Simulation summary

Sc3TiN4 (Pm-3m), -0.75% biaxial strain in the (110) plane | PBE | calculated bandgap energy: 0.00 eV
ordered CuS0.75Se0.25 (P3m1, #156) | MACE-MPA-0 (machine-learned potential) | atomic volume: 18.8 A^3/atom
Ni | revTPSS | mean density of states in a window of roughly ±0.2 eV centred on EF: 1.455 states/eV per atom | mean Fermi velocity ⟨vF⟩: 3.115 10⁵ m/s | spin polarization around the Fermi energy: -77.55 % | largest atomic spin magnetic moment: 0.681 μB; vs experiment: ordered moment 0.6 μB (fcc, for Ni, 0 K, neutron diffraction)
Ag2TiMoO6 (P4/mmm) | CHGNet 0.3.0 (machine-learned potential) | bulk modulus K: 165 GPa
Cd6Se5Te (R3, #146), ε_[0001] = -2%, uniaxial | LDA | strain energy Es: 2.314 meV atom⁻¹ | tension-positive uniaxial stress: -1.218 GPa
TlBiMo2O6 (Pmm2, #25), under biaxial strain of +3% in the (100) plane, other dimensions fixed | r2SCAN+rVV10 | nearest-neighbor distance averaged over all atoms: 2.132 Å | minimum distance from O to its nearest neighbors: 1.946 Å | longest center-to-vertex distance in the O coordination polyhedron: 2.239 Å
MgHf2O5 (Cmcm, #63), +0.5% biaxial strain parallel to (010) | PBEsol | calculated bandgap energy: 4.87 eV
ordered W0.5Mo0.5S1.75Se0.25, atomically thin sheet, ε_biax = +2% in plane | PBEsol | CBM effective mass: 0.35 m_e
ordered NbAs0.25P0.75 (C2, #5), +0.5% biaxial strain parallel to (001) | PET-OMAD-S (machine-learned potential) | strain energy Es: 0.939 meV atom⁻¹ | average in-plane stress (tensile positive): 1.861 GPa
LaMnZn2 (P4/mmm, #123) | PBE | mean density of states in a window of roughly ±0.2 eV centred on EF: 0.768 states/eV per atom | spin polarization around the Fermi energy: -9.15 % | largest atomic spin magnetic moment: 3.349 μB
TiAlCo6 (P4/mmm, #123) | PBE | theoretical density: 7.720 g/cm3 | nearest-neighbor distance averaged over all atoms: 2.510 Å | lattice parameter a: 3.619 Å | lattice constant c: 7.035 Å | average Al-site bond length (12 nearest neighbors): 2.518 Å
ordered Sn0.25Si0.75 (R3m, #160), -1.5% biaxial strain parallel to (0001) | PBEsol | lattice parameter a: 3.974 Å | lattice constant c: 40.01 Å | theoretical density: 3.696 g/cm3 | nearest-neighbor distance averaged over all atoms: 2.416 Å | minimum distance from Sn to its nearest neighbors: 2.512 Å | longest center-to-vertex distance in the Sn coordination polyhedron: 2.592 Å
TaVO4 (P-421m, #113), ferromagnetic | PBEsol | enthalpy of formation: -2.70 eV per atom
Na2AuAgZn2 (P-6m2, #187) | SevenNet-l3i5 (machine-learned potential) (remark: doubtful: it relaxed to a cell whose proportions differ from the given one's by over 8%) | atomic volume: 19.4 A^3/atom
Ca2BiNbO6 (P4/mmm) | RPBE (remark: doubtful) | mean density of states in a window of roughly ±0.2 eV centred on EF: 0.137 states/eV per atom
WSSe (P-3m1, #164) | GW (G0W0 from PBE) (remark: doubtful) | calculated bandgap energy: 1.33 eV; vs experiment: WSSe (P3m1): optical gap 1.84 eV (film, 1 layer, photoluminescence band centre)
Y2GeSiO7 (Cm) | SevenNet-l3i5 (machine-learned potential) (remark: without LO-TO splitting) | ω_max(Γ): 981 cm^-1
Nb4TiN5 (I4/mmm, #139), -0.5% biaxial strain parallel to (100) | PBE | strain energy Es: 0.716 meV atom⁻¹ | average in-plane stress (tensile positive): -2.442 GPa
ZrTa3AlC5 (R3m), -1.5% uniaxial strain along [0001] | LDA | lattice parameter a: 3.148 Å | lattice constant c: 37.75 Å | theoretical density: 11.09 g/cm3 | nearest-neighbor distance averaged over all atoms: 2.198 Å | minimum distance from Ta to its nearest neighbors: 2.188 Å | longest center-to-vertex distance in the Ta coordination polyhedron: 2.211 Å
wurtzite CuI (P63mc, #186), ε_[0001] = +1.6%, uniaxial | MACE-MPA-0+D3(BJ) (machine-learned potential) | strain energy Es: 1.127 meV atom⁻¹ | tension-positive uniaxial stress: 0.853 GPa
cubic Si3N4 | PET-OMat-S (machine-learned potential) | bulk modulus K: 302 GPa; vs experiment: bulk modulus 300 GPa (cubic spinel, isentropic, Birch-Murnaghan fit to shock data, zero-pressure density assumed, shock Hugoniot measurement)
Y2Ge2Te5 (P-3m1, #164), P-3m1 site ordering, fraction of unlike pairs = 43% | rVV10 | energy measured from that of the P-3m1 ordering with an unlike-pair fraction of 29%: 15.70 meV atom⁻¹
AlN (P63/mmc, #194), NiAs-type input structure | SCAN | enthalpy of formation: -1.38 eV per atom; vs experiment: AlN (hexagonal, P63mc): formation enthalpy -318 kJ/mol (298.15 K)
ordered BaZr0.5Ti0.5O3 (P4/mmm, #123), -1.5% biaxial strain parallel to (001) | PBE | perpendicular strain ε⊥ along the (001) normal: 0.996 %